crystal  space group  case  theory  result  expt.
NaCdF3  No. 161  -2% strain applied along the [11-20] axis  r2SCAN meta-GGA  mean atomic volume 14 Å³ per atom  -
Ba2RuCoO6  No. 225  -  GGA-PBEsol  total magnetic moment per atom 0.5 Bohr magnetons per atom  -
BaNbP2  No. 166  -  PET-MAD-S 1.6 (machine-learned potential)  E_f -1.0 eV per atom  -
CsRb3P2Br10  No. 25  under 1.5 GPa  DFT-LDA  calculated minimum direct energy gap 2.414 eV  -
K2TlPO4  Imm2  +1.5% biaxial strain in the (001) plane, other dimensions held  r²SCAN+D3(BJ)  calculated E_gap 4.2 eV  -
Cu2ZnCl4  No. 121  -  GGA-PBEsol  electron effective mass 0.32 mₑ  -
In2AlNAs2  No. 164  -  OFR2  N(E) within ~0.2 eV of E_F 0.342 states/eV per atom  -
Mg2AsN3  No. 36  +2.25% shear deformation between [100] and [001]  HLE17  median optical transition energy E_med 8.588 eV  -
FeIr2Al4  I4/mmm  on the lattice of FeCo2Al4  r2SCAN meta-GGA  mean distance to the closest neighbouring atom 2.454 Å; average Ir-site bond length (8 nearest neighbors) 2.454 Å  -
Sc2Al3SiGe  P1  -  GGA-PBEsol  mean atomic volume 17 Å³ per atom  -
SrMnCl4  No. 10  -  r²SCAN+rVV10  total magnetic moment per atom 0.8 Bohr magnetons per atom  -
AgSnSb  No. 216  -  PET-OMAD-S (machine-learned potential)  mean atomic volume 25 Å³ per atom  -
Cr2Se2ClI  No. 25  +3% biaxial strain parallel to (001), zero out-of-plane strain  HSE06 hybrid DFT  total magnetic moment per atom 1.0 Bohr magnetons per atom  -
Cd2SnSe3S  Cm  +2.4% uniaxial strain along [001]  PET-MAD-S 1.6 (machine-learned potential)  mean atomic volume 29 Å³ per atom  -
HfSiO4  No. 65  (010) in-plane biaxial strain of +2.4%  r2SCAN meta-GGA  mean atomic volume 11 Å³ per atom  unstrained HfSiO4 (I41/amd): volume 10.73 Å³/atom (diffraction)
chalcopyrite CuInS2  No. 122  under 6 GPa  DFT-LDA  mean atomic volume 19 Å³ per atom  CuInS2 (I-42d) at ambient pressure: volume 21.04 Å³/atom (diffraction)